With MACE-MPA-0 (machine-learned potential), we obtain for SnAl [P6₃/mmc] an energy of formation of 0.23 eV per atom.

With BLYP, we obtain for ZrRu₆Si₆ [P6/mmm] a volume of 15.4 Å³ per atom.

Calculations on SnGeO₂ [Cm] with rev-vdW-DF2 yield an energy of formation of -1.24 eV per atom.

Calculations on Cd5Be2S7 [R3m] with PET-OMat-S (machine-learned potential) yield a shear modulus (Hill average) of 17.32 GPa, a Young's modulus (Hill average) of 47.23 GPa, an elastic constant C11 of 72.12 GPa, an elastic constant C12 of 46.93 GPa, an elastic constant C13 of 41.99 GPa and an elastic constant C33 of 125.2 GPa.

With HSE06@PBE, we obtain for H2TaNbO6 [R3] a calculated band gap of 4.13 eV.

With DFT-LDA, we obtain for Sn2GeSe6 [P-31m] (+2.4% biaxial strain in the (0001) plane) an energy relative to the unstrained cell of 8.139 meV/atom and a mean in-plane stress, positive in tension of 1.840 GPa.

With LAK, we obtain for HfZr2SnSe8 [Cm] a calculated smallest direct gap of 0.895 eV.

With DFT (PBEsol), we obtain for LiCoGa2 [Fm-3m] a volume of 12.3 Å³ per atom.

With AM05, we obtain for La₂RuAlO₆ [I4/m] ([001] axis strained uniaxially by +2.4%) a net moment of 0.10 μB per atom.

With PBE+D3(BJ), we obtain for zinc blende gallium arsenide [F-43m] (P = 4 GPa) a calculated band gap of 0.79 eV. Measurements on GaAs (zincblende, F-43m) at ambient pressure find a band gap of 1.43 eV.

With PW91, we obtain for rock salt strontium selenide [Fm-3m] a volume of 31.2 Å³ per atom. As measured, it has a volume of 30.23 Å³/atom (diffraction).

With PW91, we obtain for SrZrO3 [Pm-3m] (on the lattice of SrTiO3) a calculated smallest direct gap of 3.627 eV.

With DFT (PBE), we obtain for SnGeSiSe₆ [Cc] (remark: doubtful) a hole mass (harmonic mean over directions) of 1.136 m_e.

With DFT (PBEsol), we obtain for AgMn4O8 [R-3m] (+2.4% uniaxial strain along [11-20], other dimensions held) (remark: doubtful) a density of states within about 0.4 eV of the Fermi level of 0.338 states/eV per atom and a spin polarisation near the Fermi level of -92.82 %.

Calculations on a nanosheet of HfMoS₄ (isotropic in-plane strain of +2.25%) with DFT (PBEsol) yield a work function of 6.23 eV.

Calculations on GeSiO4 [Fmmm] (at 4 GPa) with DFT-LDA yield a mean electron mass of 0.56 electron masses.

With PBE+D3(BJ), we obtain for Ga4TeSe3 [P3m1] a volume of 25.9 Å³ per atom.

With PBEsol+D3(BJ)-ATM, we obtain for HfPtSSe₃ [P3m1] a volume of 20.6 Å³ per atom.

Calculations on Hf2RuNi [P4/mmm] (-1% biaxial strain in the (001) plane) with DFT (PBE) (remark: doubtful: the k-mesh, or the interpolation on it, may be too coarse) yield a density of states within about 0.2 eV of the Fermi level of 0.701 states/eV per atom.

Calculations on WMoSe₄ [P-6m2] with DFT-LDA (remark: doubtful: it includes the strain energy of another functional's geometry) yield an energy of formation of -0.67 eV per atom.

With DFT (PBEsol), we obtain for ZnGaAl [R-3m] an energy of formation of 0.04 eV per atom.

Calculations on Bi₂SbFe₃O₉ [C2/m] with PBE+U yield a volume of 12.6 Å³ per atom.

With SevenNet-0 (machine-learned potential), we obtain for Hf₈C₃N₃ [C2/m] (C2/m atomic arrangement with 67% mixed pairs) a volume of 13.9 Å³ per atom.

With LAK, we obtain for ScBiFe₂O₆ [R3] (AFM stacking of FM (0001) layers) a largest spin moment on one atom of 4.027 μB.